DFT results

SCAN run on Mo2S3 (P2_1/m, no. 11) finished: net magnetic moment μ = 0.0 Bohr magnetons per atom
r²SCAN+D4 run on KI (Fm-3m, no. 225) finished: frequency of the q = 0 transverse optical mode = 105 1/cm; vs experiment: zone-centre TO phonon = 101 cm⁻¹ (cubic)
HSE06 with spin-orbit coupling run on Na2SrGeS4 (R3c, no. 161), based on the r2SCAN crystal structure finished: theoretical Eg = 3.8 eV; vs experiment: band gap = 3.8 eV (powder, optical absorption edge)
RPBE run on LuAg2 (I4/mmm, no. 139) finished: a-axis lattice constant = 3.724 angstrom, c lattice constant = 9.308 angstrom; vs experiment: a = 3.628, c = 9.113 Å (MoSi2 type)
r²SCAN with independent particles and G0W0's gap run on rock-salt RbF, based on the r2SCAN crystal structure finished: optical permittivity ε_opt = 1.93; vs experiment: electronic permittivity = 1.9 (NaCl type, infrared reflectivity oscillator fit)
vdW-DF2 run on EuF3 (Pnma) finished: a-axis lattice constant = 6.780 angstrom, unit cell dimension b = 7.198 angstrom, c lattice constant = 4.502 angstrom; vs experiment: a = 6.616, b = 7.013, c = 4.392 Å (diffraction, on the paper's own axes)
PBE+D3 run on LuCo3B2 (P6/mmm, no. 191) finished: longitudinal wave velocity vl = 6.47 km/s, S-wave velocity VS = 3.76 km/s, Debye temperature θD = 568 K; vs experiment: Debye temperature = 476 K (calorimetric, specific heat)
r²SCAN run on Ba6BiB3S12 (P2_1/c, no. 14) finished: mean atomic volume = 26 Å³ per atom; vs experiment: volume = 25.68 Å³/atom (293 K, diffraction)
r²SCAN+D4 run on wurtzite CuH finished: enthalpy of formation = 0.1 eV atom⁻¹; vs experiment: formation enthalpy = 21 kJ/mol, or 0.109 eV/atom (298 K, standard heat of formation)
RPBE run on AuIn2 (Fm-3m, no. 225) finished: C33 = 66.0 GPa, C44 = 17.5 GPa, C66 = 17.5 GPa
revPBE+D3 run on Ru2MnGe (Fm-3m, no. 225) finished: mean atomic volume = 13 Å³ per atom
PBEsol, at 300 K with vibrations, on the crystal relaxed again in that run on zinc-blende InP (F-43m) finished: mean atomic volume = 26 Å³ per atom; vs experiment: volume = 25.27 Å³/atom (diffraction)
rev-vdW-DF2 run on ZrSiS (P4/nmm) finished: a-axis lattice constant = 3.550 angstrom, c lattice constant = 8.073 angstrom; vs experiment: a = 3.544, c = 8.055 Å (tetragonal layered, powder XRD)
vdW-DF2 run on Ba2Cu3O4Cl2 (I4/mmm, no. 139) finished: enthalpy of formation = -1.8 eV atom⁻¹
r²SCAN0 run on Na2CdGe2Se6 (Cc, no. 9), based on the r²SCAN-rVV10 crystal structure finished: theoretical min. direct gap = 3.35 eV
r²SCANh run on perovskite KCuF3 (I4/mcm, no. 140) finished: theoretical Eg = 3.2 eV
HSE06+D3 run on LiV3O8 (P2_1/m, no. 11) finished: enthalpy of formation = -2.3 eV atom⁻¹
HSEsol run on LiOH (P4/nmm, no. 129) finished: enthalpy of formation = -1.6 eV atom⁻¹; vs experiment: formation enthalpy = -484.93 kJ/mol (298.15 K)
revTPSS run on ZrI3 (Pmmn) (remark: it relaxed far from the starting structure) finished: mean atomic volume = 59 Å³ per atom; vs experiment: ZrI3 (P63/mcm): volume = 37.78 Å³/atom (diffraction)
r²SCAN+D4 run on hercynite (FeAl2O4) finished: mean atomic volume = 10 Å³ per atom; vs experiment: volume = 9.69 Å³/atom (diffraction)
SCAN run on L10 PtHg finished: a-axis lattice constant = 2.958 angstrom, c lattice constant = 3.946 angstrom; vs experiment: a = 2.971, c = 3.825 Å (diffraction)
HSE run on Na2CdGe2S6 (Cc) finished: theoretical Eg = 3.5 eV
vdW-DF3-opt2 run on garnet-type Co3Al2Si3O12 finished: spin magnetic moment of Co = 2.54 μ_B
LAK run on orpiment (As2S3) finished: mean atomic volume = 27 Å³ per atom; vs experiment: volume = 23.38 Å³/atom (diffraction)
rVV10 run on MgB4 (Pnma, no. 62) finished: a-axis lattice constant = 5.537 angstrom, unit cell dimension b = 4.400 angstrom, c lattice constant = 7.352 angstrom; vs experiment: a = 5.464, b = 4.428, c = 7.472 Å (diffraction, on the paper's own axes)
vdW-DF3-opt2 run on Pd2Ga (Pnma, no. 62) finished: mean atomic volume = 15 Å³ per atom; vs experiment: volume = 14.54 Å³/atom (diffraction)
revPBE run on alpha-Li2IrO3 (C2/m, no. 12) finished: theoretical min. direct gap = 0.26 eV; vs experiment: band gap = 0.34 eV (optical conductivity onset)
r²SCAN0 run on Sr2SnS3F2 (Pnma), on the r2SCAN structure finished: theoretical min. direct gap = 4.16 eV
r²SCAN run on YGa2 (P6/mmm) finished: c lattice constant = 4.138 angstrom; vs experiment: a = 4.2, c = 4.1 Å
LAK run on Pd3P2S8 (P-3m1, no. 164) finished: mean atomic volume = 25 Å³ per atom; vs experiment: volume = 22.54 Å³/atom (diffraction)
B3LYP run on perovskite KZnF3 (Pm-3m, no. 221) (remark: of the electrons alone, at long wavelengths) finished: refractive index n = 1.48, optical anisotropy Δn = 0.000; vs experiment: refractive index = 1.53 (at 589 nm)
rev-vdW-DF2 run on Li2WO3(TeO3) (P2_1/c, no. 14) finished: mean atomic volume = 12 Å³ per atom; vs experiment: volume = 12.21 Å³/atom (293 K, diffraction)